Benchmark for ZrRh3B (Pm-3m)

### Lattice constant a
| source | value | notes |
|---|---|---|
| r²SCAN | 4.11 Å | calculated |
| lab | 4.094 Å | polycrystal |